First-principles data

Crystal; Space group; Case; experiment; Method; Remark; Result
Sn2S3Se; P21/m; freestanding sheet, layer number N = 1; -; rev-vdW-DF2; -; formation energy -0.4 eV/atom
Si2GeN4; P21/m; (010) surface, 5.9 Å film; -; DFT-PBE; -; electron affinity 4.5 eV
WMo2; P-3m1; (10-10) surface, 15.3-Å-thick slab; -; DFT (LDA); -; density of states within about 0.2 eV of the Fermi level 0.632 states/eV per atom
Cd6S3TeSe2; P31m; -; -; DFT (r2SCAN); doubtful: it includes the strain energy of another functional's geometry; formation energy -0.7 eV/atom
BaFe2Al9; P6/mmm; -; a = 8.04 Å; DFT (r2SCAN); -; "lattice constant a 7.933 Å; lattice constant c 3.945 Å"
Be4NiSi; F-43m; Ni_Be[0], cell size N_atoms = 24; -; DFT-PBEsol; doubtful; density of states within about 0.4 eV of the Fermi level 0.247 states/eV per atom
ScHfAg2; P4/mmm; -; -; DFT-PBEsol; -; volume 19 Å³/atom
hexagonal CdTe; -; (10-10) surface, 15.9-Å-thick slab; CdTe (F-43m): electron affinity 4.28 eV (p-type); DFT (r2SCAN); -; electron affinity 3.9 eV